At the LAK level, NbTi3Si4 (Pmmm) shows a DOS near EF (about ±0.2 eV) of 0.567 states/eV per atom.
According to BLYP, TiAlN2 (P-4m2) (remark: doubtful: it includes the strain energy of another functional's geometry) has an E_form of -1.53 eV atom⁻¹.
At the LDA level, Pb2HfNbO6 (P4/mmm) (uniaxial strain ∥ [100]: -2%) shows an atomic volume of 13.1 Å³ per atom.
At the PBE level, HfSi (Cmcm) shows an atomic volume of 20.1 Å³ per atom. When HfSi (Pnma) is measured, the volume is 16.97 Å³/atom (diffraction).
According to PBE, AuMnSb (F-43m) (remark: not the ground state) has a density ρ of 9.263 g/cm³, a mean nearest-neighbor separation of 2.792 Å, a unit cell dimension a of 6.447 Å and a mean distance between the antimony site and the 4 closest atoms of 2.792 Å. As measured, it has a = 6.379 Å.
At the PBEsol level, MoNi (R-3m) shows an E_form of 0.20 eV atom⁻¹.
At the PBEsol level, PdPt3Se3Te (Pm) (on the lattice of PdPt3S3Te) shows a mean nearest-neighbor separation of 2.361 Å and a mean distance between the selenium site and the 4 closest atoms of 2.356 Å.
According to PET-OMat-S (machine-learned potential), CuPt-ordered InGaSb2 (R3m) (uniaxial strain ∥ [11-20]: +1%) has an E_strain of 0.546 meV/atom and a tension-positive uniaxial stress of 0.528 GPa.
At the r2SCAN level, InGaNSb (Cm) shows a DOS near EF (about ±0.2 eV) of 0.310 states/eV per atom and an average vF of 6.502 10⁵ m/s.
At the HSE06 level, InAlN2 (P3m1) shows a calculated Eg of 1.73 eV. When Al0.5In0.5N (alloy, wurtzite, P63mc) is measured, the optical gap is 2.56 eV (film, sputtered on sapphire, degenerate n-type 10^20-10^21 cm-3, Burstein-Moss shifted).
According to PBE, TaNbN2 (P-6m2) (+1% uniaxial strain along [0001]) has a mean lateral strain ε_lat of -0.167 %.
According to r²SCAN+rVV10, Pt5Al3 (Pbam) has a DOS near EF (about ±0.4 eV) of 0.260 states/eV per atom.
At the MACE-MPA-0 (machine-learned potential) level, a nanosheet of BiSbSe3 (remark: without LO-TO splitting) shows a highest phonon wavenumber at q = 0 (without LO–TO splitting) of 213 cm-1.
According to r2SCAN, Rb2AgSbBr6 (Fm-3m) has an orientationally averaged effective hole mass (harmonic average) of 0.339 m_0.
At the LDA level, Nb3W2Mo2 (Fmm2) (+2.25% biaxial strain in the (001) plane, other dimensions held) shows a DOS near EF (about ±0.2 eV) of 0.705 states/eV per atom.
According to rev-vdW-DF2, WReS4 (P-6m2) has an atomic volume of 17.8 Å³ per atom.
According to PET-OMat-S (machine-learned potential), Sr2HfSnO6 (I4/m) (biaxial ε∥ = +1.5%, (001) plane) has an atomic volume of 14.1 Å³ per atom.
According to PBEsol, In2Ga2P3As (R3m) (biaxial ε∥ = -1.5%, (0001) plane) has an E_strain of 5.313 meV/atom and a mean biaxial stress (tension positive) of -2.350 GPa.
According to PBE, TmAu (Pm-3m) (fixed TmHg cell) has a mean nearest-neighbor separation of 3.247 Å and a mean distance between the gold site and the 8 closest atoms of 3.247 Å.
According to PBEsol, CsRbPb2Br6 (P4/mmm) (fixed CsRbPb2I6 cell) has a mean nearest-neighbor separation of 3.382 Å and a mean distance between the bromine site and the 2 closest atoms of 3.128 Å.
According to PET-OMat-S (machine-learned potential), 6H-ZnS (biaxial ε∥ = +0.8%, (0001) plane) has an atomic volume of 20.4 Å³ per atom. Experimentally, unstrained ZnS (10-layer polytype, P63mc) has a volume of 19.76 Å³/atom (diffraction).
At the PBE level, HfTiCr2N4 (P2/m) shows a magnetization M of 0.51 μB per atom.
At the PBE level, InGa3Al2As6 (C2) (under +3.6% shear between [001] and [010]) shows a calculated minimum direct band gap of 0.408 eV.
According to Stillinger-Weber (force field), Cd4HgZnS6 (Cm) (4 GPa) has an atomic volume of 22.7 Å³ per atom.